Computed values

- Al₃InP₄ (P4̄m2), at 0.5 GPa: evGW0@r2SCAN computed smallest direct gap 2.420 eV
- rhombohedral FeBiO₃, -1% biaxial strain in the (10-10) plane: DSH computed smallest direct gap 4.365 eV, largest spin moment on one atom 4.331 μB; vs experimental value: unstrained FeBiO3 (rhombohedrally distorted perovskite, R3c): ordered moment 4.11 μB (single crystal, for Fe)
- Au₂K₃I (P4/mmm): HSE computed smallest direct gap 2.042 eV
- Al₃GaP₂Sb₂ (R3m): HSE computed smallest direct gap 0.547 eV, hole mass (harmonic mean over directions) 0.253 m_e
- Li₇O₂Cl₃ (I4/mmm), at 3 GPa: DD-RSH-CAM computed smallest direct gap 9.035 eV
- CGe₂Si₅ (I4̄2m), +2.25% shear strain between [110] and [001]: WC (remark: doubtful: the gap is so narrow that the bands may be crossed or inverted) computed smallest direct gap 0.184 eV
- PbMgSSe (C2/m): N12-SX computed smallest direct gap 1.684 eV
- AlInP₂ (P3m1), +3% biaxial strain in the (0001) plane, other dimensions held: DD-RSH-CAM computed smallest direct gap 2.046 eV; vs experimental value: Al0.5In0.5P (alloy, F-43m): smallest direct gap 2.69 eV (film, 5 K)
- AlScGe2O7 (C2): r2SCAN+rVV10 computed smallest direct gap 4.812 eV
- RhAcH₆ (R3̄m), -3% biaxial strain in the (0001) plane, other dimensions held: HSE computed smallest direct gap 3.200 eV, energy relative to the unstrained cell 10.32 meV/atom, mean in-plane stress, positive in tension -5.887 GPa
- AlSiCN (P3m1), +2.4% biaxial strain in the (0001) plane, other dimensions held: r2SCAN50 computed smallest direct gap 7.766 eV
- CdO (I4/m), +3.6% uniaxial strain along [100], other dimensions held: DD-r2SCANH computed smallest direct gap 2.083 eV; vs experimental value: CdO (Fm-3m): smallest direct gap 2.29 eV (polycrystal, Burstein-shifted, degenerate n-type, 0.9-1.6e20 electrons per cm3, photocurrent quantum-yield spectra)
- RbIBr₂ (P6₃/mmc): HISS computed smallest direct gap 3.582 eV, hole mass (harmonic mean over directions) 2.041 m_e, elastic constant C11 8.12 GPa, elastic constant C12 5.37 GPa, elastic constant C13 6.87 GPa, elastic constant C33 15.68 GPa
- Mg₅SSeTe₃ (R3m), +1.6% uniaxial strain along [0001]: HSE computed smallest direct gap 2.423 eV
- Ga7P5Sb2 (R3m): HSE computed smallest direct gap 0.532 eV, hole mass (harmonic mean over directions) 0.191 m_e
- Sn₂ZrS₃Se₃ (P3m1), +0.75% uniaxial strain along [11-20]: evGW0@r2SCAN computed smallest direct gap 2.147 eV
- Al₂GaN₃ (I4̄m2), +2.4% uniaxial strain along [100], other dimensions held: vdW-DF-C09 computed smallest direct gap 3.048 eV; vs experimental value: Al2GaN3 (alloy, P63mc): band gap 4.87 eV (film, optical transmittance and reflectance)
- BiSr₂SbO₆ (R3̄), at 4 GPa: DD-RSH-CAM computed smallest direct gap 5.071 eV
- Al₂BaC₂ (P3̄m1): HSE (remark: doubtful) computed smallest direct gap 0.828 eV
- Sn₂ZrS₂Se₄ (P3m1): HSEsol computed smallest direct gap 1.566 eV
- La3O4At (P4/mmm): DD-PBE0+SOC computed smallest direct gap 3.587 eV
- Ta₂Ca₂O₇ (C2/m): HSE03+SOC computed smallest direct gap 6.134 eV
- InAsO₄ (Cmmm): ωB97X computed smallest direct gap 6.882 eV
- wurtzite BAs (P6₃mc): DD-r2SCANH computed smallest direct gap 2.999 eV; vs experimental value: BAs (zinc blende, F-43m): smallest direct gap 4.12 eV (300 K, spectroscopic ellipsometry)